{"formula": "NbRu", "sg": "P4/mmm", "experimental value": "a = 3.106 Å (β' martensite, tetragonal, intermediate-temperature phase)", "xc": "r²SCAN", "unit cell dimension a [Å]": 3.052, "lattice constant c [Å]": 3.387, "density [g cm⁻³]": 10.21, "mean nearest-neighbor separation [Å]": 2.743, "mean separation ⟨d⟩ between niobium and its 14 closest neighbors [Å]": 2.924}
{"formula": "MnFeCo3Ni3", "sg": "Pmmm, no. 47", "case": "copper atom occupying a manganese lattice site, site fraction 1/4", "xc": "r²SCAN", "remark": "doubtful: the cells may differ in a second way, such as a distortion that only some of them made, so their differences needn't come from the stated change", "unit cell dimension a [Å]": 3.609, "b lattice parameter [Å]": 3.686, "lattice constant c [Å]": 6.684, "⟨d⟩ from the doped site to its 12 NNs [Å]": 2.495, "lattice volume change on a per-atom basis [%]": -0.667}
{"formula": "CaHfSiO5", "sg": "C2/c, no. 15", "case": "bismuth atom occupying a silicon lattice site, site fraction 1/4", "xc": "HSE06", "unit cell dimension a [Å]": 6.989, "b lattice parameter [Å]": 9.011, "lattice constant c [Å]": 7.571, "⟨d⟩ from the doped site to its 4 NNs [Å]": 2.067, "lattice volume change on a per-atom basis [%]": 5.795}
{"formula": "CaSc2Zn9", "sg": "C2/m", "case": "Au substituting for Zn (site 2 of 3), 1 in 27", "xc": "r²SCAN", "unit cell dimension a [Å]": 9.151, "b lattice parameter [Å]": 5.282, "lattice constant c [Å]": 8.924, "⟨d⟩ from the doped site to its 6 NNs [Å]": 2.666, "lattice volume change on a per-atom basis [%]": 0.776}
{"formula": "high-pressure clinoenstatite (MgSiO3)", "sg": "C2/c, no. 15", "case": "niobium atom occupying a silicon lattice site, site fraction 1/8", "xc": "HSE06", "unit cell dimension a [Å]": 9.546, "b lattice parameter [Å]": 8.892, "lattice constant c [Å]": 5.087, "⟨d⟩ from the doped site to its 4 NNs [Å]": 1.925, "lattice volume change on a per-atom basis [%]": 3.184}
{"formula": "La2ScPdO6", "sg": "C2/m, no. 12", "case": "sulfur atom occupying an oxygen lattice site (4-fold site), site fraction 1/18", "xc": "r²SCAN", "unit cell dimension a [Å]": 10.15, "b lattice parameter [Å]": 5.685, "lattice constant c [Å]": 5.736, "⟨d⟩ from the doped site to its 2 NNs [Å]": 2.368, "lattice volume change on a per-atom basis [%]": 3.792}
{"formula": "Ga5Al2As7", "sg": "Imm2", "case": "Ge substituting for Ga (site 3 of 3), 1 in 10", "xc": "r²SCAN", "unit cell dimension a [Å]": 4.034, "b lattice parameter [Å]": 28.18, "lattice constant c [Å]": 5.677, "⟨d⟩ from the doped site to its 4 NNs [Å]": 2.518, "lattice volume change on a per-atom basis [%]": 1.131}
{"formula": "BaRh2Zn2", "sg": "I4/mmm, no. 139", "xc": "r²SCAN", "unit cell dimension a [Å]": 4.537, "lattice constant c [Å]": 9.903, "density [g cm⁻³]": 7.722, "mean nearest-neighbor separation [Å]": 2.662, "minimum distance between any two atoms [Å]": 2.488}
{"formula": "SrMgTiPt2", "sg": "I-4m2, no. 119", "case": "cadmium atom occupying a magnesium lattice site, site fraction 1/5", "xc": "r²SCAN", "unit cell dimension a [Å]": 4.296, "lattice constant c [Å]": 11.50, "⟨d⟩ from the doped site to its 4 NNs [Å]": 2.711, "lattice volume change on a per-atom basis [%]": 0.421}
{"formula": "Y4SnBi2", "sg": "I-42d, no. 122", "case": "lead atom occupying a tin lattice site, site fraction 1/4", "xc": "r²SCAN", "unit cell dimension a [Å]": 9.334, "lattice constant c [Å]": 9.409, "⟨d⟩ from the doped site to its 8 NNs [Å]": 3.239, "lattice volume change on a per-atom basis [%]": 0.233}
{"formula": "BaB6", "sg": "Pm-3m", "experimental value": "a = 4.28 Å (CaB6 type, X-ray diffraction)", "xc": "PBEsol", "unit cell dimension a [Å]": 4.241}
{"formula": "SnPt3Se8", "sg": "P-3m1", "case": "As substituting for Se (site 1 of 4), 1 in 32", "xc": "r2SCAN+D3(BJ)", "unit cell dimension a [Å]": 3.757, "⟨d⟩ from the doped site to its 3 NNs [Å]": 2.502, "lattice volume change on a per-atom basis [%]": -0.994}
{"formula": "BeCu2SnTe4", "sg": "I-4, no. 82", "case": "arsenic atom occupying a tellurium lattice site, site fraction 1/16", "xc": "r²SCAN", "unit cell dimension a [Å]": 5.975, "lattice constant c [Å]": 11.93, "⟨d⟩ from the doped site to its 4 NNs [Å]": 2.395, "lattice volume change on a per-atom basis [%]": -1.667}
{"formula": "Ti4MoAl3", "sg": "Cm, no. 8", "case": "lead atom occupying an aluminum lattice site (next to 4 Al, 2 Mo and 6 Ti), site fraction 1/15", "xc": "r²SCAN", "unit cell dimension a [Å]": 9.992, "b lattice parameter [Å]": 9.241, "lattice constant c [Å]": 2.834, "⟨d⟩ from the doped site to its 12 NNs [Å]": 2.916, "lattice volume change on a per-atom basis [%]": 1.428}
{"formula": "Co17Sb", "sg": "P-6m2, no. 187", "case": "distant dopant pair", "xc": "r²SCAN", "unit cell dimension a [Å]": 7.556, "lattice constant c [Å]": 8.133, "shortest Sb···Sb pair distance d_min [Å]": 4.066}
{"formula": "Ag2CuVTe4", "sg": "P-42m, no. 111", "case": "cadmium atom occupying a copper lattice site, site fraction 1/4", "xc": "r²SCAN", "unit cell dimension a [Å]": 6.359, "lattice constant c [Å]": 6.194, "⟨d⟩ from the doped site to its 4 NNs [Å]": 2.769, "lattice volume change on a per-atom basis [%]": 3.434}
{"formula": "Ca3Bi2Sb", "sg": "P63/mcm", "case": "Ti substituting for Ca, 5.56% Ti", "xc": "r²SCAN", "remark": "doubtful: the k-mesh, or the interpolation on it, may be too coarse", "unit cell dimension a [Å]": 8.352, "lattice constant c [Å]": 6.622, "⟨d⟩ from the doped site to its 6 NNs [Å]": 2.984, "lattice volume change on a per-atom basis [%]": -2.401}
{"formula": "V4O3F5", "sg": "Imm2, no. 44", "case": "zirconium atom occupying a vanadium lattice site (next to 3 F and 3 O), site fraction 1/12", "xc": "r²SCAN", "unit cell dimension a [Å]": 6.158, "b lattice parameter [Å]": 6.872, "lattice constant c [Å]": 6.520, "⟨d⟩ from the doped site to its 6 NNs [Å]": 2.080, "lattice volume change on a per-atom basis [%]": 2.750}
{"formula": "Sn4SiGe5", "sg": "Cm", "xc": "r²SCAN", "unit cell dimension a [Å]": 14.10, "b lattice parameter [Å]": 4.239, "lattice constant c [Å]": 10.43}
{"formula": "CuNb2O6", "sg": "P-1, no. 2", "xc": "r²SCAN", "remark": "not the ground state", "unit cell dimension a [Å]": 3.850, "b lattice parameter [Å]": 5.149, "lattice constant c [Å]": 6.469}
{"formula": "YBiO2I2", "case": "selenium atom occupying an iodine lattice site (next to 1 Bi, 4 I, 4 O and 4 Y) in a sheet, site fraction 1/8", "xc": "r²SCAN", "unit cell dimension a [Å]": 3.962, "height difference Δz between the highest and lowest atoms [Å]": 6.131, "⟨d⟩ from the doped site to its 13 NNs [Å]": 3.450, "ΔA_atom/A_atom [%]": -0.432}
{"formula": "V4FeGe3", "sg": "C2/c", "xc": "r²SCAN", "unit cell dimension a [Å]": 10.62, "b lattice parameter [Å]": 9.490, "lattice constant c [Å]": 4.775}
{"formula": "Ba2MgAu6Al", "sg": "R-3m, no. 166", "xc": "r²SCAN", "unit cell dimension a [Å]": 6.901, "lattice constant c [Å]": 18.27, "density [g cm⁻³]": 9.969, "mean nearest-neighbor separation [Å]": 2.725, "minimum distance between any two atoms [Å]": 2.516}
{"formula": "CdSnO3", "sg": "Pnma", "experimental value": "a = 5.575, b = 7.871, c = 5.459 Å (powder, on the paper's own axes), density 7.615 g/cm³ (perovskite type, X-ray cell volume)", "xc": "HSE06", "unit cell dimension a [Å]": 5.585, "b lattice parameter [Å]": 7.902, "lattice constant c [Å]": 5.469, "density [g cm⁻³]": 7.681, "mean nearest-neighbor separation [Å]": 2.097, "minimum distance between any two atoms [Å]": 2.051}
{"formula": "IrAgCu6", "sg": "P4/mmm, no. 123", "xc": "r²SCAN", "unit cell dimension a [Å]": 3.701, "lattice constant c [Å]": 7.348}
{"formula": "Au5SiSb", "sg": "P4/mmm, no. 123", "case": "platinum atom occupying a gold lattice site (12-fold site), site fraction 1/20", "xc": "r²SCAN", "unit cell dimension a [Å]": 4.261, "lattice constant c [Å]": 7.206, "⟨d⟩ from the doped site to its 12 NNs [Å]": 2.989, "lattice volume change on a per-atom basis [%]": -0.552}
{"formula": "pyrite-type CdSe2", "experimental value": "a = 6.615 Å (pyrite type, high-pressure phase)", "xc": "PBEsol", "unit cell dimension a [Å]": 6.612, "density [g cm⁻³]": 6.211, "mean nearest-neighbor separation [Å]": 2.518, "mean separation ⟨d⟩ between cadmium and its 6 closest neighbors [Å]": 2.794}
{"formula": "Li2CrO2F", "sg": "P-3m1, no. 164", "xc": "HSE06", "remark": "not the ground state", "unit cell dimension a [Å]": 2.902, "lattice constant c [Å]": 7.065}
{"formula": "Cu2ZnSiSSe3", "sg": "P1", "xc": "r²SCAN", "unit cell dimension a [Å]": 5.444, "b lattice parameter [Å]": 5.444, "lattice constant c [Å]": 6.657}
{"formula": "ordered Cs0.5Na0.5C", "sg": "Pbcm, no. 57", "case": "nitrogen atom occupying a carbon lattice site (5-fold site), site fraction 1/16", "xc": "r²SCAN", "unit cell dimension a [Å]": 8.135, "b lattice parameter [Å]": 6.991, "lattice constant c [Å]": 6.533, "d_avg (doped site to nearest atom) [Å]": 1.209, "lattice volume change on a per-atom basis [%]": -0.677}
{"formula": "ZnGa2SiAs4", "sg": "I-42m, no. 121", "case": "indium atom occupying a gallium lattice site, site fraction 1/10", "xc": "r²SCAN", "unit cell dimension a [Å]": 5.659, "lattice constant c [Å]": 11.17, "⟨d⟩ from the doped site to its 4 NNs [Å]": 2.598, "lattice volume change on a per-atom basis [%]": 1.171}
{"formula": "Ba2Pt3AuGa4", "sg": "P-4m2, no. 115", "case": "palladium atom occupying a platinum lattice site (4-fold site), site fraction 1/12", "xc": "r²SCAN", "unit cell dimension a [Å]": 4.570, "lattice constant c [Å]": 10.29, "⟨d⟩ from the doped site to its 4 NNs [Å]": 2.642, "lattice volume change on a per-atom basis [%]": 0.072}